First-principles data

Crystal  Space group  System  Functional  Remark  Result  measured
Sc2ZnSe4  -  2D sheet  r²SCAN  -  theoretical smallest direct gap 1.432 eV  -
tetragonal TiCaO3  I4/mcm, No. 140  (001) biaxial strain, ε = -2.4%  SevenNet-l3i5 (machine-learned potential)  -  energy relative to the unstrained cell 11.54 meV/atom; mean in-plane stress, positive in tension -6.484 GPa  -
cubic TiSrO3  Pm-3m, No. 221  -  GW (G0W0 from LDA)  -  theoretical band gap 3.38 eV  band gap 3.2 eV (cubic perovskite)
tetragonal perovskite TiBaO3  -  (110) in-plane biaxial strain of +3%, no out-of-plane cell relaxation  rigid-ion Morse (force field)  doubtful; without LO-TO splitting  highest zone-center phonon 616 cm-1  unstrained TiBaO3 (P4mm): highest zone-centre phonon 519 cm⁻¹ (polycrystal, Raman)
AlGa2In3P6  P3m1, No. 156  (0001) biaxial strain, ε = -2.4%  PBEsol  -  energy relative to the unstrained cell 13.65 meV/atom; mean in-plane stress, positive in tension -4.069 GPa  -
LaOBiS2  P4/nmm, No. 129  -  PBE+D3(BJ)  -  lowest optical phonon at the zone centre (negative if imaginary) 14.59 cm⁻¹  -
Pb2P2S7  C2, No. 5  uniaxial ε_[001] = +1%, ε_⊥ = 0  PBEsol  -  hole mass (harmonic mean over directions) 1.215 m_e; energy relative to the unstrained cell 0.272 meV/atom; uniaxial stress, positive in tension 0.463 GPa  -
SnHfO3  R-3  -4.5% biaxial strain in the (0001) plane, other dimensions held  optB88-vdW  -  hole mass (harmonic mean over directions) 0.512 m_e; energy relative to the unstrained cell 51.91 meV/atom; mean in-plane stress, positive in tension -11.36 GPa  -
AlScAs2  P3m1, No. 156  -  GW (G0W0 from PBE)  -  theoretical smallest direct gap 2.408 eV  -
B3N2As  P-6m2, No. 187  -  rev-vdW-DF2  -  formation energy 0.43 eV/atom  -
GaTaB4  Pmmm, No. 47  -  PBE  without LO-TO splitting  highest zone-center phonon 817 cm-1  -
AlSc2N3  Immm, No. 71  -  PBE  -  hole mass (harmonic mean over directions) 0.392 m_e  -
NiSi2  Fm-3m  -2% uniaxial strain along [001]  GFN1-xTB (tight binding)  -  lowest optical phonon at the zone centre (negative if imaginary) 168.2 cm⁻¹  -
Al6Sb5As  Pm, No. 6  uniaxial strain ∥ [100]: -1.5%  PBEsol  -  volume 28.0 Å³/atom  -
Ga3AlN4  Pm-3m, No. 221  -  GFN1-xTB (tight binding)  -  longitudinal speed of sound in a polycrystal 6.055 km/s; transverse speed of sound in a polycrystal 3.470 km/s; elastic Debye temperature 518.2 K  -
BaBi2Te4  -  sheet  GLLB-SC  -  theoretical smallest direct gap 2.319 eV  -
HfSSe  P63mc, No. 186  -  LDA  doubtful  density of states within about 0.2 eV of the Fermi level 0.150 states/eV per atom  -
InScY2N4  P2/m, No. 10  -  HSE03  -  theoretical smallest direct gap 1.626 eV  -
HfTaNbC3  P3m1  -  PET-OMat-S (machine-learned potential)  -  volume 11.7 Å³/atom  -
MgIn2Se4  R-3m  -  PBE+D3(BJ)  -  energy relative to the I-42d structure -45.26 meV/atom  -
CrPdOSe  Pm  +1.5% uniaxial strain along [100]  PBEsol  -  density of states within about 0.4 eV of the Fermi level 0.589 states/eV per atom; largest spin moment on one atom 2.661 μB  -
ZnCa5O6  P-6m2, No. 187  -  r²SCAN  -  hole mass (harmonic mean over directions) 3.552 m_e  -
CdSn3S4  R-3m  +3% uniaxial strain along [0001]  PBE  -  energy relative to the unstrained cell 3.718 meV/atom; uniaxial stress, positive in tension 1.738 GPa  -
Ge3Si3N8  Pm, No. 6  (010) biaxial strain, ε = +2%  PET-OMat-S (machine-learned potential)  -  energy relative to the unstrained cell 12.72 meV/atom; mean in-plane stress, positive in tension 8.592 GPa  -
HgNb  Pmma, No. 51  -  r²SCAN  -  density of states within about 0.2 eV of the Fermi level 0.772 states/eV per atom; mean Fermi velocity 3.436 10⁵ m/s  -
InNbSr2O6  Fm-3m, No. 225  at a pressure of 4.5 GPa  HSE06@PBE  -  theoretical band gap 5.73 eV  -
hcp Pd  -  -  r²SCAN  -  volume 15.1 Å³/atom  Pd (Fm-3m): volume 14.71 Å³/atom (diffraction)
Al2LaYO6  R3, No. 146  cell parameters taken from YLuAl2O6  r²SCAN  -  hole mass (harmonic mean over directions) 1.908 m_e  -
VTaO5  P2/m, No. 10  at a pressure of 10 GPa  PBEsol  -  volume 11.5 Å³/atom  VTaO5 (Pnma) at ambient pressure: volume 16.19 Å³/atom (diffraction)
PbGe5C2  P3m1, No. 156  -  GFN1-xTB (tight binding)  -  density of states within about 0.4 eV of the Fermi level 0.170 states/eV per atom  -
SnSi3O8  C2/m, No. 12  -  HSE06@PBE  -  theoretical smallest direct gap 5.474 eV  -
Al2CuAg  Cm, No. 8  -  EAM (force field)  doubtful: it relaxed to a cell whose proportions differ from the given one's by over 8%  volume 15.7 Å³/atom  -